BaZnSi in P-6m2 / PET-OMat-S (machine-learned potential) / E<sub>form</sub> -0.37 eV atom⁻¹
B<sub>2</sub>PSb in R3m, rhombohedral, [11-20] axis strained uniaxially by +1% / SevenNet-l3i5+D3(BJ) (machine-learned potential) / lowest optical-branch frequency at the BZ center (negative for an imaginary mode) 77.80 1/cm
2H-molybdenum(IV) telluride in P6<sub>3</sub>/mmc, hexagonal, shear strain of +1.5% between the [1-100] and [0001] directions / evGW0@PBEsol / computed E<sub>g</sub> (direct) 1.397 eV; vs measured: unstrained MoTe2 (P63/mmc): smallest direct gap = 1.03 eV (room-temperature photoluminescence)
LaAg<sub>2</sub>Al<sub>2</sub> in I4/mmm, tetragonal, [110] axis strained uniaxially by +2% / DFT-r2SCAN / a 4.567 Å / lattice parameter c 10.38 Å / crystallographic density D<sub>x</sub> 6.269 g cm⁻³ / avg. NN distance r<sub>NN</sub> 2.767 Å / shortest La–neighbor distance in the first coordination shell 3.437 Å / maximum first-shell bond length around lanthanum 3.512 Å
Ca3AlO in Pm-3m / HSE03 / electronic DOS in a window of about ±0.2 eV centered on the Fermi energy 0.546 states/eV per atom
strontium iron niobate in Fm-3m, cubic / DFT-HSE06 (remark: not the ground state) / maximum local spin moment 4.183 μB
SnGe<sub>4</sub>Se<sub>4</sub>Te in R3m, rhombohedral / rVV10 (remark: without LO-TO splitting) / highest-frequency Γ mode without LO–TO splitting 186 1/cm
Sr<sub>2</sub>RuAgN in P4/mmm, tetragonal / PET-OMAD-S (machine-learned potential) / compression modulus 69 GPa
In2Ge2ScGaSe6 in #5 / PET-MAD-S 1.6 (machine-learned potential) / E<sub>form</sub> -0.64 eV atom⁻¹
Zn<sub>2</sub>NH in R-3m, rhombohedral / DFT-r2SCAN / atomic volume 10.2 Å3/atom
copper, [110] axis strained uniaxially by +2% / WC / computed energy band gap 0.00 eV; vs measured: unstrained Cu (Fm-3m): band gap = 0 eV (a metal, no gap)
LaIr<sub>2</sub>GeSi in I4mm, tetragonal / DFT-PBEsol / bulk resistivity at room temperature 22.1 uOhm cm
LaZrCo<sub>2</sub>Sn<sub>2</sub> in P-3m1, trigonal / MACE-MPA-0 (machine-learned potential) / atomic volume 21.4 Å3/atom
AgScTe<sub>2</sub> in P-4m2, tetragonal / DFT-HSE06 / computed E<sub>g</sub> (direct) 2.613 eV
CaAu2SiSTe3 in Cm / DD-PBE0 / computed E<sub>g</sub> (direct) 1.168 eV
W<sub>2</sub>Ru<sub>3</sub>Ir<sub>3</sub> in P-6m2, hexagonal / PET-OMat-S (machine-learned potential) / lowest optical-branch frequency at the BZ center (negative for an imaginary mode) 103.5 1/cm
RaPdBr<sub>6</sub> in R-3m, rhombohedral / DFT-r2SCAN / crystallographic density D<sub>x</sub> 5.326 g cm⁻³ / avg. NN distance r<sub>NN</sub> 2.614 Å / a 10.20 Å / lattice parameter c 8.435 Å / average first-shell bond length around the Br site 2.498 Å
Li2MgCd in Fm-3m / DFT-r2SCAN / bulk resistivity at room temperature 8.1 uOhm cm
ScBiS<sub>2</sub> in C2/c, monoclinic, [010] axis strained uniaxially by -0.8% / MACE-MPA-0 (machine-learned potential) / atomic volume 25.1 Å3/atom
InAl<sub>3</sub>P<sub>4</sub> in I-42m, tetragonal / M08-HX / computed energy band gap 4.19 eV
PbSi<sub>3</sub>CGe<sub>3</sub> in Pmm2, orthorhombic / DFT (LDA) / lowest optical-branch frequency at the BZ center (negative for an imaginary mode) 84.87 1/cm
Pb<sub>2</sub>Sn<sub>2</sub>S<sub>3</sub>Se in R-3m, rhombohedral, [0001] axis strained uniaxially by -4.5% / r2SCAN+rVV10 / computed energy band gap 0.00 eV
Cu<sub>2</sub>AlBiO<sub>6</sub> in R3, rhombohedral / PBEsol+SOC / magnetization M 0.20 μB per atom
Si<sub>4</sub>C<sub>3</sub>Ge in P-43m, cubic / DFT-r2SCAN / a 4.660 Å / crystallographic density D<sub>x</sub> 3.627 g cm⁻³ / avg. NN distance r<sub>NN</sub> 1.994 Å / shortest Ge–neighbor distance in the first coordination shell 2.195 Å / maximum first-shell bond length around germanium 2.195 Å
CaNb2O6 in C2/m / PET-MAD-S 1.6 (machine-learned potential) (remark: without LO-TO splitting) / highest-frequency Γ mode without LO–TO splitting 845 1/cm; vs measured: CaNb2O6 (Pbcn): highest zone-centre phonon = 904 cm⁻¹ (powder, FT-Raman at room temperature)
Pt<sub>4</sub>S<sub>5</sub>Se<sub>3</sub> in Pm, monoclinic / rVV10 / computed energy band gap 0.00 eV
NaBa2AgBr6 in R3 / DFT-r2SCAN (remark: without LO-TO splitting) / highest-frequency Γ mode without LO–TO splitting 161 1/cm
IrNiCu in I4mm, tetragonal, under an applied pressure of 2.5 GPa / PET-OMat-S (machine-learned potential) (remark: without LO-TO splitting) / highest-frequency Γ mode without LO–TO splitting 258 1/cm
CaSnSe2 in R-3m / DFT-PBEsol / atomic volume 26.3 Å3/atom
K<sub>2</sub>PbF<sub>2</sub>Cl<sub>2</sub> in I4/mmm, tetragonal / DFT-HSE06 / computed E<sub>g</sub> (direct) 4.503 eV
HfMg in P4/nmm, on the lattice of HfCd / r2SCAN+SOC / electronic DOS in a window of about ±0.2 eV centered on the Fermi energy 0.556 states/eV per atom
LiLa<sub>2</sub>FeO<sub>6</sub> in R-3, rhombohedral / DFT-r2SCAN (remark: not the ground state) / lowest optical-branch frequency at the BZ center (negative for an imaginary mode) 57.53 1/cm